Calculated properties

According to rev-vdW-DF2, MoNbS4 (space group Pm) has a cell volume per atom of 18.3 Å3/atom. According to DFT-r2SCAN, SnCd2Y (space group P4/mmm) has a ρ of 7.55 g/cm3, an energy above the convex hull of competing phases of -9 meV per atom, an E_coh per atom of 2.84 eV atom⁻¹ and a density of states at the Fermi level of 0.30 per eV per atom. According to r2SCAN+rVV10 with independent particles and HSE06's gap, at long wavelengths, AgSr2PI2 (space group P6_3/mmc) has a long-wavelength birefringence in the independent-particle approximation of 0.266 and a long-wavelength refractive index (IPA) of 2.41. At the DFT-HSE06 level, CaMg5Sb4 (space group I-4m2) shows a calculated band-gap energy of 0.89 eV. At the r2SCAN+rVV10 level, Na3MnO4F2 (space group C2) shows a formation energy of -2.01 eV atom⁻¹. According to DFT-r2SCAN, Ni2Ca3Ge3 (space group Cmcm) has a formation energy of -0.59 eV atom⁻¹. According to PET-OMAD, Reuss's bound at 300 K (on a structure that the potential relaxed and DFT didn't), SrBrCl (space group P-62m) has a KR (300 K, MLIP) of 34 GPa. According to r2SCAN+rVV10, Ti7C4O4 (space group P3m1) has a formation energy of -1.95 eV atom⁻¹. At the r2SCAN+rVV10 level, CaP2Br2 (space group P2_1) shows a formation energy of -1.35 eV atom⁻¹. According to r2SCAN+rVV10, potassium monoxide (space group P-62m) has a cell volume per atom of 19.0 Å3/atom. When K2O (Fm-3m) is measured, the volume is 22.22 Å³/atom (diffraction). According to r2SCAN, of the electrons alone, at long wavelengths, AcCaLiN2 (space group P3m1) has a refractive index anisotropy (Δn) of 0.123 and a refractive index (RI) of 2.499. At the r2SCAN+rVV10 level, Ga2LaI5 (space group P2_1/m) shows an effective mass of electrons of 2.98 m_e. According to DFT-HSE06, lithium hydrogen difluoride (space group Pmn2_1) has a calculated band-gap energy of 10.10 eV. At the DFT-HSE06 level, Ba2PbI6 (space group Immm) shows a calculated direct band gap of 3.45 eV. At the isotropic Eliashberg theory in PBEsol level, GaLuI (space group P-3m1) shows an isotropic Eliashberg Tc of 0.0 K. At the r2SCAN+rVV10 level, CsCoTi2O6 (space group Immm) shows a formation energy of -2.65 eV atom⁻¹.